{"formula": "monoclinic Cu2Ni3Co2", "sg": "Cm, #8", "case": "-1.6% uniaxial strain along [001]", "xc": "PBEsol", "cell volume per atom [Å3/atom]": 11}
{"formula": "hexagonal YPdAl", "sg": "P-62m", "xc": "PET-OMAD-S (machine-learned potential)", "cell volume per atom [Å3/atom]": 19}
{"formula": "tetragonal Fe2CaS4", "sg": "I4_1/amd, #141", "case": "at 9 GPa", "xc": "PBE", "cell volume per atom [Å3/atom]": 16}
{"formula": "willemite-II Si3N4", "xc": "PBEsol", "cell volume per atom [Å3/atom]": 10, "observed": "Si3N4 (P63/m): volume = 10.39 Å³/atom (200 K, diffraction)"}
{"formula": "orthorhombic Pb4Zn4CoSc2", "sg": "Pmm2, #25", "xc": "PBE", "cell volume per atom [Å3/atom]": 21}
{"formula": "rhombohedral Ti8C5", "sg": "R-3m, #166", "xc": "PET-MAD-S 1.6 (machine-learned potential)", "cell volume per atom [Å3/atom]": 12}
{"formula": "orthorhombic ZnLaRbO3", "sg": "Imm2, #44", "case": "at 2 GPa", "xc": "PBEsol", "cell volume per atom [Å3/atom]": 15}
{"formula": "orthorhombic RuTiO4", "sg": "Cmmm, #65", "case": "-1.5% biaxial strain in the (100) plane", "xc": "PET-OMat-S (machine-learned potential)", "cell volume per atom [Å3/atom]": 11}
{"formula": "rhombohedral Al2NP", "sg": "R3m, #160", "case": "-1.2% biaxial strain in the (0001) plane", "xc": "LDA", "cell volume per atom [Å3/atom]": 14}
{"formula": "InAl3As4", "sg": "Amm2", "xc": "GFN1-xTB (tight binding)", "cell volume per atom [Å3/atom]": 22}
{"formula": "NaSrSn2O6", "sg": "Cmmm", "xc": "MACE-MPA-0 (machine-learned potential)", "cell volume per atom [Å3/atom]": 14}
{"formula": "tetragonal AlTlNa2Cl6", "sg": "P4/mmm, #123", "xc": "PBEsol", "cell volume per atom [Å3/atom]": 30}